* RuSi (F-43m): HSEsol computed smallest valence-to-conduction band separation at the same k-point 0.59 eV, computed band gap including spin-orbit coupling 0.46 eV, mass per unit volume 6.06 g/cm^3, formation energy ΔEcp relative to the most competing phases 1167 meV/atom; vs measured: RuSi (P213): band gap 0.26 eV (electrical transport), band gap 0.31 eV (activated resistivity); RuSi (cubic): density 8.246 g/cm³
* AlSi8S (P-3m1): HSE06+D3 computed smallest valence-to-conduction band separation at the same k-point 1.82 eV, mass per unit volume 2.36 g/cm^3
* β-Y2Si2O7 (C2/m): hybrid DFT (HSE06) computed smallest valence-to-conduction band separation at the same k-point 6.59 eV
* antiperovskite Na3HTe: hybrid DFT (HSE06) computed smallest valence-to-conduction band separation at the same k-point 3.74 eV
* Cu2HfO3 (P63cm): r2SCAN+U computed smallest valence-to-conduction band separation at the same k-point 2.24 eV
* PdGe2O6 (Pnnm): hybrid DFT (HSE06) computed smallest valence-to-conduction band separation at the same k-point 2.54 eV, computed band gap including spin-orbit coupling 2.56 eV, mass per unit volume 6.66 g/cm^3, formation energy ΔEcp relative to the most competing phases 66 meV/atom
* NaLuCd2Te4 (P-3m1): DFT (r2SCAN) computed smallest valence-to-conduction band separation at the same k-point 1.66 eV
* BiMgSeI3 (P3m1): hybrid DFT (HSE06) computed smallest valence-to-conduction band separation at the same k-point 2.34 eV